Computed values

Compound & Space group & experimental value & Functional & Result \\
\hline
MgZn4Al2 & I4/mmm & - & r²SCAN & modulus of rigidity 27.5 GPa; E 73.8 GPa; Poisson's ratio ν 0.34; ρ$_{calc}$ 5.04 g/cm^3; B 77.6 GPa; A$_U$ 0.57 \\
monoclinic Ti$_6$Ba$_2$O$_{11}$N$_2$ & Cm & - & r²SCAN & energy above hull (E$_{hull}$) 16 meV per atom; cohesion energy 6.57 eV/atom; ρ$_{calc}$ 4.73 g/cm^3 \\
Sr4CrMoO8 & C2/m & - & r²SCAN & Néel temperature T$_N$ 126 K; molecular-field ordering temperature 292 K; asymptotic Curie temperature -179 K; width of the magnon spectrum 127 meV; speed of the fastest magnons 37 km/s \\
monoclinic C$_{12}$H$_{22}$Br$_2$ & C2/c & - & r²SCAN+rVV10 shifted to the HSE06 gap & long-wavelength index of refraction 1.75; electronic contribution to the dielectric constant 3.07; index of refraction at 589 nm 1.80; long-wavelength birefringence 0.240; birefringence Δn at 589 nm 0.312; Abbe number 19 \\
orthorhombic Ru$_2$MgY$_2$ & Immm & - & r²SCAN & density of states at the Fermi energy 0.69 per eV per atom \\
tetragonal InTiHf$_6$ & P4/mmm & - & r²SCAN & lightness in the CIE L*a*b* color space 81; a* coordinate in CIELAB color space -2; b* value 5; chroma (C*$_{ab}$) 6 \\
monoclinic Ti$_2$La$_5$O$_{12}$ & C2/m & - & r²SCAN & K$_0$ 136 GPa \\
Zr2SnC MAX phase & P63/mmc & - & r²SCAN & density of states at the Fermi energy 0.39 per eV per atom \\
monoclinic SnSi$_2$S$_6$ & C2/c & - & r²SCAN & average Bader volume of Sn 18.2 Å³; average Bader volume of Si 5.9 Å³; average Bader volume of S 31.0 Å³ \\
orthorhombic IrRh$_4$Mo & Cmmm & - & r²SCAN & bandwidth of hyperbolic dispersion 0.00 eV; average interband ε₂ between 800 and 2500 nm 102 \\
monoclinic V$_3$Ga$_2$MgO$_8$ & C2/m & - & r²SCAN+U & bare plasma frequency ω$_{pl}$ 1.09 eV; RMS Fermi velocity 2.92 ×10⁵ m/s; figure of merit ρ$_{0λ}$ 129 ×10⁻¹⁶ Ω m²; minimum plasma frequency 0.03 eV; maximum plasma frequency 1.89 eV; ρ × λ (best axis) 43.1 ×10⁻¹⁶ Ω m² \\
spodiosite-type CrCa$_2$O$_4$Cl & - & - & r²SCAN+U & absolute value of eQV_zz/h at the chlorine nucleus 7.94 MHz; Cl NQR frequency ν$_{NQR}$ (highest line) 4.07 MHz \\
tetragonal Co$_5$TaSc$_2$B$_2$ & P4/mbm & - & r²SCAN & ΔE$_f$ -0.42 eV/atom \\
monoclinic ZrBa$_2$Te$_4$ & P2$_1$/m & - & r²SCAN+rVV10 & energy above hull (E$_{hull}$) 90 meV per atom; cohesion energy 4.49 eV/atom; ρ$_{calc}$ 5.22 g/cm^3; formation energy per atom including spin-orbit coupling -1.566 eV/atom \\
YAgSnSe3 & Cmcm & - & r²SCAN & distance between the nearest silver and selenium atoms 2.59 Å; distance between the nearest yttrium and selenium atoms 2.89 Å; distance between the nearest tin and selenium atoms 2.99 Å \\
triclinic TcKBr$_6$Cl & P1 & - & HSE06 & computed smallest direct gap 2.30 eV \\
tetragonal Pt$_4$LaCa$_3$ & P4/mmm & - & r²SCAN & distance between the nearest calcium and platinum atoms 3.04 Å; distance between the nearest lanthanum and platinum atoms 3.05 Å \\
orthorhombic SnScAgS$_4$ & Imma & - & r²SCAN & DOS effective mass m$_d$* of the conduction band 0.22 m_0; N$_c$ at 300 K 2.7e+18 cm⁻³; energy distance from the lowest conduction band to the next 0.33 eV; m$_h$ 0.83 m_0; hole DOS effective mass 1.7 m_0; valence-band effective DOS at 300 K 5.3e+19 cm⁻³ \\
orthorhombic In$_8$Ni$_7$Nd$_4$ & Cmmm & - & r²SCAN & average Bader volume of Nd 20.8 Å³; average Bader volume of Ni 16.3 Å³; average Bader volume of In 22.7 Å³ \\
Li2Np2VS6 & C2/m & - & r²SCAN shifted to the HSE06 gap & long-wavelength index of refraction 2.72; electronic contribution to the dielectric constant 7.40; index of refraction at 589 nm 3.44; long-wavelength birefringence 0.579; birefringence Δn at 589 nm 1.591; lowest photon energy with direct absorption coefficient α$_{dir}$ ≥ 1 μm⁻¹ 1.43 eV \\
Ir5Sn6Bi & I4mm & - & r²SCAN & Bi 6s PDOS per atom integrated over occupied states 1.8; bismuth 6s band centre (filled states only, Fermi level at zero) -11.69 eV; Bi 6p PDOS per atom integrated over occupied states 3.2; bismuth 6p band centre (filled states only, Fermi level at zero) -3.94 eV \\
cubic U$_3$RbCs$_4$O$_{12}$ & Im$\bar{3}$m & - & r²SCAN & saturation magnetic polarisation J$_s$ 0.031 T; spin polarization P at the Fermi energy -98 % \\
La2Mg3Ni2Ga & Cm & - & r²SCAN & (ρλ)_max (worst transport axis) 49.9 ×10⁻¹⁶ Ω m² \\
Tl3YBi2Se6 & C2/m & - & HSE06 & computed E$_{gap}$ 1.21 eV \\
triclinic C$_{10}$H$_{11}$NTe & P$\bar{1}$ & volume = 11.24 Å³/atom (294 K, diffraction) & r²SCAN+rVV10 & volume per atom 10.4 Å^3/atom \\
rhombohedral ScY$_3$Ca$_3$S$_8$ & R$\bar{3}$m & - & r²SCAN & ε$_2$^inter(0.5 eV) 6.1; ε$_2$^inter(0.75 eV) 2.1; ε$_2$^inter(1 eV) 0.86; ε$_2$^inter(1.25 eV) 0.59; ε$_2$^inter(1.5 eV) 0.30; ε$_2$^inter(2 eV) 0.49 \\
hexagonal SnZnSc & P6$_3$/mmc & - & r²SCAN & density of states at the Fermi energy 0.18 per eV per atom \\
Sr2Ca2BiSbO & I4mm & - & GW (G0W0 from r²SCAN) & computed E$_{gap}$ 1.85 eV \\
Ca3Pd2Ag2 & Cmmm & - & r²SCAN & 450 nm reflectance 45 %; 550 nm reflectance 54 %; 633 nm reflectance 57 %; 650 nm reflectance 59 % \\
hexagonal IrTiSi & P$\bar{6}$2m & - & r²SCAN & average Bader charge of Ti 1.50 e; average Bader charge of Ir -1.81 e; average Bader charge of Si 0.31 e \\
orthorhombic Zn$_3$LaSr$_2$ & Cmmm & - & r²SCAN & ε′(633 nm) -6.6; ε″(633 nm) 15 \\
Mg5Pd4Sn & P4/mmm & - & r²SCAN & lightness in the CIE L*a*b* color space 89; a* coordinate in CIELAB color space 1; b* value 6; chroma (C*$_{ab}$) 6 \\